Calculated properties

Within PBE0, LiBaP (space group P-6m2) is found to have a calculated band gap E_g of 2.06 eV.

Within SevenNet-0 (machine-learned potential), beta-HgS is found to have a B_0 of 45 GPa. Experiment gives HgS (cinnabar, P3121) a bulk modulus of 19.4 GPa (diamond-anvil powder XRD).

ordered Zr0.5Ti0.5Si (space group Pmc21) (-2% [100] uniaxial strain) was studied in DFT-LDA, where its volume equals 15.6 Å3/atom.

Within rev-vdW-DF2, 3C-SiC (space group F-43m) is found to have a calculated band gap E_g of 1.41 eV. As measured, it has a band gap of 2.3 eV.

SnTe (space group Fm-3m) (on the lattice of GeTe) was studied in DFT (PBE) (remark: doubtful), where its density of states within about 0.2 eV of the Fermi energy equals 0.100 states/eV per atom.

Within DFT (PBE), a two-dimensional structure of WTaTe4 (both in-plane lattice constants changed by +1.5%) is found to have a work function Φ of 4.83 eV.

AgS4Cl (space group I41/amd) was studied in DFT (PBEsol) (remark: doubtful: the cell's symmetry or starting geometry may have kept it from a lower structure), where its density of states within about 0.4 eV of the Fermi energy equals 0.715 states/eV per atom.

CdZn2As2 (space group P-42m) was studied in DFT (PBEsol), where its volume equals 21.7 Å3/atom.

Within PET-MAD-S 1.6 (machine-learned potential), AgCuNiSn (space group F-43m) (+1.5% biaxial strain in the (001) plane, other dimensions held) is found to have an elastic strain energy of 5.376 meV atom⁻¹ and a half-trace of the in-plane stress tensor (compression negative) of 3.726 GPa.

Within DFT-LDA, ordered Cd0.25Zn0.75S (space group P-43m) is found to have a m_e* of 0.15 mₑ.

Within revPBE, LaRh3B (space group Pm-3m) (+1.5% uniaxial strain along [001]) is found to have a calculated band gap E_g of 0.00 eV. When unstrained LaRh3B (Pm-3m) is measured, the band gap is 0 eV (a metal, no gap).

IrPd3Si4 (space group Pm) was studied in DFT (PBEsol), where its density of states within about 0.2 eV of the Fermi energy equals 0.238 states/eV per atom.

Within rev-vdW-DF2, MgSnSeTe (space group P-6m2) (at a pressure of 0.5 GPa) is found to have a density of states within about 0.2 eV of the Fermi energy of 0.566 states/eV per atom.

A two-dimensional structure of BiInSb4Te9 (both in-plane lattice constants changed by +1.6%) was studied in HSE06@PBE (remark: doubtful), where its CBM depth below vacuum equals 4.44 eV.

ordered In0.5Al0.5P (space group Pmc21) was studied in DFT-LDA, where its volume equals 22.5 Å3/atom.

Mn2SeTe (space group Cm) (+2% biaxial strain in the (010) plane) was studied in DFT (PBEsol), where its d_max from Te to its first coordination shell equals 2.687 Å and its out-of-plane strain ε_⊥ for the (010) orientation equals -1.989 %.

Within DFT (PBEsol), VAsBr (space group Cmmm) (at a pressure of 2 GPa) is found to have a volume of 20.1 Å3/atom.

Within RPBE+D3, In2O3 (space group R-3) is found to have a calculated band gap E_g of 1.09 eV. Experiment gives In2O3 (bixbyite) a band gap of 2.7 eV (approximate, at zone centre, ARPES).

Within PBE+D3(BJ), Sb2STe2 (space group P3m1) (-3.6% biaxial strain in the (0001) plane) is found to have a volume of 27.5 Å3/atom.

Within PBE+U, AgCrF4 (space group P2/c) is found to have a net spin moment of 0.50 μ_B/atom.

A two-dimensional structure of GeBi2Te4 (-1.6% in-plane uniaxial strain perpendicular to the shortest lattice vector) was studied in DFT (PBE), where its E_vac − E_VBM equals 5.14 eV.

beta-Ga2O3 (space group C2/m) ((100) in-plane biaxial strain of -1%) was studied in PET-OMAD-S (machine-learned potential), where its elastic strain energy equals 1.548 meV atom⁻¹ and its half-trace of the in-plane stress tensor (compression negative) equals -2.361 GPa.

ordered Hf0.5Zr0.5NF (space group P-4m2) was studied in rVV10, where its ΔH_f equals -2.50 eV atom⁻¹.

CoPd (space group Pmmn) (-0.75% biaxial strain in the (010) plane) was studied in DFT (PBEsol), where its lattice parameter along the a axis equals 2.617 Å, its b-axis lattice constant equals 3.586 Å, its cell length c equals 5.384 Å, its ρ_calc equals 10.87 g/cm^3, its mean nearest-neighbour distance equals 2.503 Å and its minimum distance from Co to its nearest neighbors equals 2.502 Å.

ordered In0.5AlGa0.5O3 (space group R3) ((0001) in-plane biaxial strain of +2%) was studied in HSE06 hybrid DFT, where its calculated band gap E_g equals 4.23 eV.

ZnSiSe3 (space group Cm) was studied in r²SCAN+rVV10 (remark: doubtful: it includes the strain energy of another functional's geometry), where its ΔH_f equals -0.46 eV atom⁻¹.

TiSiO4 (space group P2) was studied in r²SCAN+D3(BJ), where its volume equals 14.8 Å3/atom.

NaInSe2 (space group R-3m) was studied in DFT (PBEsol), where its lattice parameter along the a axis equals 3.971 Å, its cell length c equals 20.90 Å, its ρ_calc equals 5.163 g/cm^3 and its mean nearest-neighbour distance equals 2.822 Å. Measurements on NaInSe2 (R-3m) find a = 3.972, c = 20.89 Å (CsCl2I type).

ordered In0.5Al0.5As0.75Sb0.25 (space group Pm) was studied in DFT (PBEsol), where its B_0 equals 59 GPa.

Within rVV10, CaSnO2 (space group P4mm) is found to have a volume of 18.0 Å3/atom.

Within r2SCAN meta-GGA, ZnTe (space group P6422) is found to have a calculated band gap E_g of 0.81 eV. Experiment gives ZnTe (phase not stated) a band gap of 2.26 eV (300 K, direct; zincblende and wurtzite not distinguished).

HfTiPtSe6 (space group P3m1) (+4.5% equibiaxial strain in (0001), other strain components zero) was studied in DFT-LDA (remark: doubtful), where its density of states within about 0.2 eV of the Fermi energy equals 0.287 states/eV per atom.